{"compound": "Fe4Ni", "space_group": "C2/m", "method": "DFT-LDA", "remark": "doubtful: it includes the strain energy of another functional's geometry", "ΔEf [eV atom⁻¹]": 0.04}
{"compound": "PdTeSe", "space_group": "P3m1", "system": "substitutional bromine on the selenium site (Br_Se) (site 1 of 3), 1 in 12", "method": "rSCAN", "mean density of states in a window of roughly ±0.4 eV centred on EF [states/eV per atom]": 0.456}
{"compound": "WTaO₄", "space_group": "Cmmm", "system": "(100) surface, 10.5 Å film", "method": "DFT (PBE)", "mean density of states in a window of roughly ±0.2 eV centred on EF [states/eV per atom]": 0.462}
{"compound": "cesium lead tribromide (CsPbBr₃)", "space_group": "I4/mcm", "system": "(100) surface, 8.1 Å film", "method": "PET-OMAD-S (machine-learned potential)", "surface energy γ [J/m^2]": 0.11}
{"compound": "N-melilite (Y₂Si₃N₄O₃)", "system": "(100) surface, 3.8 Å film", "method": "WC", "ionization potential (IP) [eV]": 4.94}
{"compound": "Al₄Mg₃", "space_group": "C2/m", "method": "r2SCAN meta-GGA", "mean density of states in a window of roughly ±0.4 eV centred on EF [states/eV per atom]": 0.369}
{"compound": "B6P", "space_group": "R-3m", "system": "(10-11) surface, 9.5 Å film", "method": "HSE06 hybrid DFT", "WF [eV]": 6.01}
{"compound": "SnMn₃N", "space_group": "R-3m", "system": "substitutional oxygen on the nitrogen site (O_N), 1 in 6", "method": "DFT (PBE)", "unit cell dimension a [Å]": 5.582, "c-axis length [Å]": 7.104, "average of the 6 shortest interatomic distances from the doping site [Å]": 2.047, "relative change in volume per atom [%]": 1.433}
{"compound": "B₂CTe", "space_group": "R3m", "system": "atomically thin sheet, 2 layers", "method": "rev-vdW-DF2", "mean NN distance [Å]": 1.794, "z_max − z_min of the atomic positions [Å]": 9.146, "average spacing between adjacent layers [Å]": 6.074}
{"compound": "In₃Ni₂", "space_group": "P-3m1", "system": "(10-10) surface, 7.5 Å film", "method": "DFT (PBEsol)", "mean density of states in a window of roughly ±0.2 eV centred on EF [states/eV per atom]": 0.491}
{"compound": "titanium monosilicide (TiSi)", "space_group": "Cmmm", "system": "substitutional scandium on the titanium site (Sc_Ti), 1 in 16", "method": "r2SCAN meta-GGA", "remark": "doubtful", "b lattice parameter [Å]": 4.144}
{"compound": "FeRuLa₂Si₂", "space_group": "P-4m2", "method": "DFT (PBE)", "unit cell dimension a [Å]": 4.180, "c-axis length [Å]": 7.156}
{"compound": "sodium thallide (NaTl)", "system": "slab model of the (001) surface, about 8 Å thick, with Rb for the outermost Na", "method": "DFT (PBEsol)", "mean density of states in a window of roughly ±0.2 eV centred on EF [states/eV per atom]": 0.726}
{"compound": "Ti₂HfN₃", "space_group": "P-3m1", "method": "DFT (PBEsol)", "mean density of states in a window of roughly ±0.4 eV centred on EF [states/eV per atom]": 0.363}
{"compound": "Mg₂SSe", "space_group": "R3m", "system": "neutral antisite selenium on the sulfur sublattice (Se_S) (site 2 of 2), 32-atom cell, from the pure elements", "method": "DFT-LDA", "remark": "doubtful: it includes the strain energy of another functional's geometry", "defect formation energy [eV]": 0.45}
{"compound": "CuSn4AuBi4", "space_group": "C2", "system": "(100) surface, 13.2 Å film", "method": "r2SCAN meta-GGA", "mean density of states in a window of roughly ±0.2 eV centred on EF [states/eV per atom]": 0.420}
{"compound": "SnPbSSe", "space_group": "R3m", "system": "(11-20) surface, 8.5 Å film", "method": "r2SCAN meta-GGA", "ionization potential (IP) [eV]": 4.69}
{"compound": "ThSiS", "space_group": "I4/mmm", "system": "substitutional phosphorus on the sulfur site (P_S), 1 in 10", "method": "DFT (PBEsol)", "energy of substitution [eV]": 1.60}
{"compound": "InS", "space_group": "P-6m2", "system": "neutral S-on-In antisite (site 1 of 2), 32-atom cell, In-rich", "method": "PBEsol+D3(BJ)", "remark": "doubtful: it includes the strain energy of another functional's geometry", "defect formation energy [eV]": 3.67}
{"compound": "AlGa₅SbAs₅", "space_group": "P2", "method": "MACE-MPA-0+D3(BJ) (machine-learned potential)", "ΔEf [eV atom⁻¹]": -0.29}
{"compound": "zinc-blende boron nitride", "method": "PET-OMAD-S (machine-learned potential)", "mean atomic volume [Å³ per atom]": 5.9, "measured": "volume = 5.91 Å³/atom (diffraction)"}
{"compound": "GeGaSbTe₄", "space_group": "R3m", "system": "atomically thin sheet, 2 layers", "method": "rVV10", "remark": "doubtful", "WF [eV]": 5.04}
{"compound": "RuMo", "space_group": "P-6m2", "system": "neutral ruthenium vacancy (V_Ru), 36-atom cell, Mo-rich", "method": "PET-OMat-S (machine-learned potential)", "defect formation energy [eV]": 2.72}
{"compound": "scheelite-type lutetium orthovanadate", "space_group": "I4₁/a", "system": "neutral oxygen vacancy (Vac_O), 24-atom cell, from the pure elements", "method": "rSCAN", "remark": "doubtful: it includes the strain energy of another functional's geometry", "defect formation energy [eV]": 5.21}